Simulation summary

| formula | space group | system | method | calculated smallest direct gap [eV] | lab value |
|---|---|---|---|---|---|
| HfI8Ti | No. 3 | -1% uniaxial deformation along [100] | PBE+D3(BJ) | 1.084 | - |
| B1 sodium bromide | - | (111)-plane biaxial strain: -1.5% | hybrid DFT (HSE06) | 5.208 | unstrained NaBr (Fm-3m): band gap 7.1 eV |
| AlInN2 | No. 156 | - | WC | 0.660 | Al0.5In0.5N (alloy, wurtzite, P63mc): optical gap 2.56 eV (film, sputtered on sapphire, degenerate n-type 10^20-10^21 cm-3, Burstein-Moss shifted) |
| Mg2ZnO3 | P-3m1 | -1.2% biaxial strain in the (0001) plane | HSE06@PBE | 5.488 | - |
| N4Si2Zr | No. 9 | - | DFT (PBEsol) | 1.909 | - |
| SbNbC2 | R3m | - | HSE03 | 1.591 | - |
| SnSiO4 | P21 | - | DFT (r2SCAN) | 3.832 | - |
| ClLi4N | No. 166 | (0001)-plane biaxial strain: -2% | HSE06@PBE | 3.169 | - |
| Bi3GeSbTe7 | No. 156 | under 4 GPa | GLLB-SC | 0.399 | - |
| Ge2SSe | No. 11 | -2.4% uniaxial deformation along [100] | rev-vdW-DF2 | 0.996 | unstrained Ge2SSe (alloy, Pnma): smallest direct gap 1.38 eV (polarised absorption and photoreflectance) |
| As2S3 (diarsenic trisulfide) | No. 12 | with the lattice vectors of As2Se3 | GW (G0W0@PBE) | 1.323 | unstrained As2S3 (phase not stated): smallest direct gap 2.9 eV (single crystal, optical absorption and reflectivity) |
| HfO8Ti2Zr | No. 82 | with the lattice vectors of HfZrGe2O8 | GLLB-SC | 5.782 | - |
| Bi2S3Sb2Se3 | No. 160 | - | vdW-DF-cx | 0.300 | - |
| NbOCl3 (niobium(V) oxychloride) | No. 113 | +3.6% uniaxial deformation along [100] | HSE06@PBE | 4.602 | - |
| In5GaTe6 | - | sheet | DFT (PBE) | 1.708 | - |
| Al2Ga3InP6 | No. 8 | - | HSE06@PBE | 2.231 | - |